First-principles data

## cubic SnPtPrLi (space group F-43m, #216), start: HSE06
G0W0 from HSE06 results
remark: 4f levels left out
min. Eg^dir (G0W0, HSE06 start): 1.57 eV
Eg^dir − Eg (HSE06+G0W0): 0.67 eV

## Rb2GeBr6 (space group Fm-3m)
r2SCAN results
total magnetic moment per atom: 0.00 μB per atom

## trigonal RhTeI (space group P3m1, #156)
r2SCAN+D4 results
crystal density: 7.03 g/cm3
ΔE vs. competing phases: 10 meV per atom

## tetragonal MnLiSb (space group P4/nmm, #129)
r2SCAN+rVV10 results
formation enthalpy: -0.38 eV/atom

## orthorhombic Cr2HoB6 (space group Immm, #71)
PBE results
shear modulus μ: 175.5 GPa
Young's modulus of elasticity: 422 GPa

## hexagonal Ir6Rh2Ni24La5 (space group P6/mmm, #191)
r2SCAN results
maximum local magnetic moment: 0.80 μ_B
magnetisation μ0M: 0.38 T
absolute DOS spin polarization at EF: 51 %
lowest energy among non-FM spin configurations, referenced to FM: 6 meV per magnetic atom

## trigonal ordered Mg2.5Cd0.5Sb2 (space group P3m1, #156)
HSE06 results
formation enthalpy: -0.41 eV/atom

## trigonal V6MnO7 (space group P-3m1, #164)
r2SCAN+U results
calculated band gap: 0.00 eV

## orthorhombic CoTiH4 (space group Cmcm, #63)
r2SCAN results
crystal density: 4.74 g/cm3
ΔE vs. competing phases: 124 meV per atom
cohesive energy per atom: 3.27 eV/atom
density of states at the Fermi level: 0.36 per eV per atom

## cubic RhBaCsH6 (space group F-43m, #216)
HSE06 results
calculated band gap: 4.02 eV

## cubic Cr2MnSe4 (space group Fd-3m, #227)
r2SCAN results
maximum local magnetic moment: 4.24 μ_B
magnetisation μ0M: 0.85 T
lowest energy among non-FM spin configurations, referenced to FM: 34 meV per magnetic atom

## Rb4OBr2 (space group I4/mmm)
derived from G0W0 with the Bethe-Salpeter equation (from r2SCAN) results
calculated absolute deviation of the optical gap from 3.9 eV: 2.03 eV

## tetragonal Ti2Zr2SbAs (space group I4mm, #107)
PBEsol, harmonic results
softest optical mode frequency at q = 0 in GGA-PBEsol (negative if unstable): 101 cm⁻¹
PBEsol maximum zone-center phonon frequency without the nonanalytic term: 326 cm⁻¹
lowest phonon frequency at cell-doubling q-points (PBEsol, negative if imaginary): 50 cm⁻¹
GGA-PBEsol frequency of the leading phonon instability (negative, 0 if absent): 0 cm⁻¹
highest phonon frequency calculated with PBEsol: 329 cm⁻¹
mean vibrational frequency calculated with the PBEsol functional: 189 cm⁻¹

## tetragonal Sn3Ni3Nb2Mg (space group I-4m2, #119)
r2SCAN results
ΔE vs. competing phases: -41 meV per atom
density of states at the Fermi level: 0.06 per eV per atom

## KAgO2 (space group Imma)
r2SCAN+rVV10 results
volume: 13.7 Å^3/atom

## LaSmSb (space group I4/mmm)
r2SCAN results
remark: 4f moments left out
maximum local magnetic moment: 0.12 μ_B
magnetisation μ0M: 0.05 T
absolute DOS spin polarization at EF: 17 %
lowest energy among non-FM spin configurations, referenced to FM: 5 meV per magnetic atom

## rhombohedral NaN3
HSE06 results
formation enthalpy: -0.01 eV/atom
experiment: formation enthalpy = 5.1 kcal/mol

## trigonal Tc2NiO8 (space group P-3m1, #164)
r2SCAN+U results
remark: the magnetic order is undecided
total magnetic moment per atom: 0.18 μB per atom

## orthorhombic RuSe2 (space group Pnnm, #58)
r2SCAN results
crystal density: 7.80 g/cm3
ΔE vs. competing phases: 13 meV per atom
cohesive energy per atom: 4.30 eV/atom
experiment: RuSe2 (Pa-3): cohesive energy = 4.59 eV per atom (heats of formation); RuSe2 (pyrite, Pa-3): density = 8.25 g/cm³

## rhombohedral Ca2PBr (space group R-3m, #166)
r2SCAN+rVV10 results
volume: 26.7 Å^3/atom

## hexagonal BeHf5Ge3 (space group P63/mcm, #193)
r2SCAN results
volume: 17.5 Å^3/atom

## orthorhombic Pb2RhLa (space group Cmcm, #63)
r2SCAN results
total magnetic moment per atom: 0.00 μB per atom

## monoclinic MnKF4 (space group C2/c, #15)
r2SCAN+U results
volume: 14.3 Å^3/atom
experiment: MnKF4 (P21/c): volume = 14.15 Å³/atom (293 K, diffraction)

## CdTe
PBEsol's harmonic phonons results
fixed-lattice zero-point renormalisation (ZPR) of the bandgap: -22 meV
band gap renormalization at room temperature (fixed lattice): -62 meV